Formula	Symmetry	System	experiment	Theory	Remark	Result
pyrochlore Y2V2O7	-	bands: r2scan	-	r²SCAN	-	width W of the frontier d bands 1.32 eV; strongest hopping in the frontier d bands 0.194 eV; spread of the frontier d orbitals' levels 0.29 eV
ordered Sn0.5Ge0.5F4	C2/m, #12	-	-	r²SCAN	-	shear modulus 17 GPa; Young's modulus 40 GPa
Ra3SiO	Pnma, #62	-	-	r2SCAN+rVV10	-	formation energy -1.25 eV/atom
ScNbSi	I4/mmm	(001) surface	-	r²SCAN	-	surface energy 1.10 J/m2
Mg8MnMo15O32 (magnesium manganese molybdenum oxide)	P-1, #2	-	-	r2SCAN+U	-	volume 12.0 Å³/atom
Mg24Zn7RuO32 (magnesium zinc ruthenium oxide)	Pm-3m, #221	-	-	r²SCAN	-	shear modulus 118 GPa; Young's modulus 288 GPa
CdSnSe2	Pnma	-	-	r²SCAN	-	formation energy -0.57 eV/atom
BaNd2Ir2H12Te	P2_1/m, #11	substitutional calcium impurity at the neodymium site (CaNd)	-	the study of a defect (r2SCAN, against HSE06's band edges)	-	defect's formation energy in mid-gap, under the growth that favours it 0.94 eV
fluorite-type platinum dialuminide	Fm-3m, #225	(111) slab	-	r²SCAN	-	surface energy 1.29 J/m2
Zn3AsTe2	Cc, #9	-	-	r²SCAN	-	shear modulus 16 GPa; Young's modulus 44 GPa
BeMo2O4 (beryllium molybdenum oxide)	Pnma, #62	-	-	r2SCAN+U	the magnetic order is undecided	largest atomic moment 1.79 μB; magnetisation 0.00 T; lead of parallel spins over the best other order -106 meV per magnetic atom
Rb2HgH4	Pnma	(111) surface	-	r²SCAN	-	surface energy 0.25 J/m2
Li5Te2Br	Imm2, #44	-	-	r²SCAN	-	magnetic moment 0.00 μB/atom
Cs3Ga2BTe2S4	P-1	-	-	r2SCAN+rVV10	with most of the surface rearranged	flatness of the equilibrium shape 1.55; share of the equilibrium shape on its main form of face 26 %
MgZnSe2	Pmc21	Li on Mg's site	-	the study of a defect (r2SCAN, against HSE06's band edges, with one trapped carrier's self-interaction removed)	-	defect's formation energy in mid-gap, under the growth that favours it 0.11 eV
CuSbF6 (copper(I) hexafluoroantimonate)	R-3, #148	-	-	HSE	-	theoretical least direct gap 0.74 eV; theoretical band gap with spin-orbit coupling 0.72 eV
CdSb2	I4122	-	-	HSE	-	theoretical least direct gap 0.75 eV; theoretical band gap with spin-orbit coupling 0.32 eV
Ni2InSi2 (nickel indium silicide)	I4/mmm, #139	(001) slab	-	RPBE	-	adsorption energy of H by RPBE -0.34 eV
In3AsS3	R-3m, #166	-	-	r2SCAN+rVV10	-	bulk modulus 73 GPa
Y2ScHf2Ge4	P21/c	-	-	r²SCAN	-	bulk modulus 103 GPa
LaGaSb2	Cmcm	-	-	r2SCAN+rVV10	-	bulk modulus 60 GPa
Al7IrW12O48 (aluminum iridium tungsten oxide)	P1, #1	-	-	HSE	-	theoretical band gap 2.24 eV
SrCu2SiS4	I-42m, #121	-	-	r2SCAN+rVV10	-	formation energy -1.04 eV/atom
Ni7Ga2O10	P-1	-	-	r2SCAN+U	-	formation energy -1.44 eV/atom
TmAgSe2 (thulium silver selenide)	P2_12_12_1, #19	-	-	r²SCAN	-	formation energy -1.41 eV/atom
BaNb2O6 (barium metaniobate)	P-3c1, #165	-	BaNb2O6 (C2221): band gap 3.84 eV (powder, diffuse reflectance)	HSE	-	theoretical band gap 5.39 eV
Na2TaNbTe4 (sodium tantalum niobium telluride)	P-6m2, #187	-	-	r2SCAN+rVV10	-	density 6.90 g/cm³; cohesive energy 4.07 eV/atom
HfZrN2IBr	P2_1/m, #11	-	-	G0W0 from r2SCAN	-	theoretical excess of the least direct gap over the band gap by G0W0, before the exciton 0.00 eV
LiHg2AlO4 (lithium mercury aluminum oxide)	Pc, #7	-	-	r²SCAN	with most of the surface rearranged	flatness of the equilibrium shape 1.04
CaPb2Y7Bi6Te24	R3m, #160	-	-	r2SCAN+rVV10	-	formation energy -0.90 eV/atom
La2CeThN4	P2/m	-	-	r²SCAN	-	formation energy -1.67 eV/atom
LiTaO2 (lithium tantalum oxide)	P6_3/mmc, #194	-	-	r²SCAN	-	bulk modulus 169 GPa